First-principles data

With HSE06@PBE, we obtain for vacancy-ordered double perovskite Cs₂TeCl₆ (under biaxial strain of +2% in the (001) plane, other dimensions fixed) a calculated band gap of 3.48 eV. When unstrained Cs2TeCl6 (Fm-3m) is measured, the optical gap is 3.15 eV (powder, 300 K, UV-vis absorption).
Calculations on cubic perovskite ZrBaO₃ (P = 3 GPa) with SevenNet-0 (machine-learned potential) (remark: without LO-TO splitting) yield a highest zone-center phonon frequency of 496 cm⁻¹. Experimentally, ZrBaO3 (cubic perovskite, Pm-3m) at ambient pressure has a highest zone-centre phonon of 516 cm⁻¹ (single crystal, infrared reflectivity with Kramers-Kronig analysis).
With GFN1-xTB (tight binding), we obtain for B20 CoSi (space group P2₁3, #198) ((111)-plane biaxial strain: +1.6%) an energy relative to the unstrained cell of 4.832 meV/atom and a mean in-plane stress, positive in tension of 3.974 GPa.
Calculations on TiHfSr₂O₆ (space group P4/mmm, #123) (P = 2.5 GPa) with RPBE (remark: doubtful) yield a hole mass (harmonic mean over directions) of 1.255 m_e.